Calculated properties

| crystal | symmetry | theory | result | expt. |
|---|---|---|---|---|
| BeSeO₃·H₂O | P2₁2₁2₁ | HSE | calculated least direct gap 6.58 eV; calculated band gap with spin-orbit coupling 6.57 eV | - |
| TiNbMnCo | P4mm | r²SCAN | electrons per atom (filled shells, Ti 3d) 2.9; band centre from the Fermi level (filled shells, Ti 3d) -2.07 eV; electrons per atom (filled shells, Nb 4d) 4.4; band centre from the Fermi level (filled shells, Nb 4d) -2.77 eV; electrons per atom (filled shells, Mn 3d) 6.0; band centre from the Fermi level (filled shells, Mn 3d) -1.75 eV | - |
| BaAg₂Se₂ | Pnma | r2SCAN+rVV10 | electron mass (along b) 0.15 m_e; electron mass (along c) 0.24 m_e; electron mass (along a) 0.28 m_e | - |
| AgAuTe4 | P2/c | r2SCAN+rVV10 | shear modulus 21.0 GPa; Young's modulus 52.8 GPa; Poisson ratio 0.26; density 7.95 g/cm³; hydrostatic bulk modulus 34.9 GPa; universal anisotropy index 1.2 | density 8.16 g/cm³ (sylvanite), bulk modulus 41.1 GPa (low-pressure monoclinic P2/c, single crystal, 300 K, high-pressure XRD) |
| Pd₆AuZn₅ | Immm | r²SCAN | states at Fermi level with spin-orbit coupling 0.21 per eV per atom | - |
| RaSrMgSb2 | Cmc21 | r2SCAN+rVV10 | energy of formation -1.12 eV/atom | - |
| LaCu₂Ga₂ | I4/mmm | r²SCAN | colour CIELAB (L*) 80; colour CIELAB (a*) 3; colour CIELAB (b*) 7; colour CIELAB (C*) 8 | - |
| Gd2Ta2O7Cl2 | C2/m | r²SCAN | electron mass (along b) 1.1 m_e; electron mass (at 2° from c) 3.3 m_e | - |
| double perovskite Sr₂MnReO₆ | - | r2SCAN+U | bulk over shear modulus 2.43; longitudinal sound speed 5.64 km/s; transverse sound speed 2.91 km/s; mean sound speed 3.26 km/s; Debye temperature 415 K; minimum lattice thermal conductivity 1.2 W/(m K) | - |
| Sr₆NiPt | P-31c | r²SCAN | electrons per atom (filled shells, Ni 3d) 9.2; band centre from the Fermi level (filled shells, Ni 3d) -1.28 eV; electrons per atom (filled shells, Pt 5d) 9.6; band centre from the Fermi level (filled shells, Pt 5d) -2.98 eV | - |
| C2O2Cl4 | P21/c | r2SCAN+rVV10 shifted to the HSE06 gap | onset of direct absorption at 1 per μm 6.36 eV; calculated onset above band gap 0.03 eV; onset of direct absorption at 10 per μm 6.66 eV; direct absorption at 589 nm 0.00 per μm; efficiency of an ideal solar cell 0.5 μm thick by direct absorption 0.0 % | - |
| InSn₄ | Cmmm | r²SCAN | colour CIELAB (L*) 95; colour CIELAB (a*) -1; colour CIELAB (b*) -1; colour CIELAB (C*) 2 | - |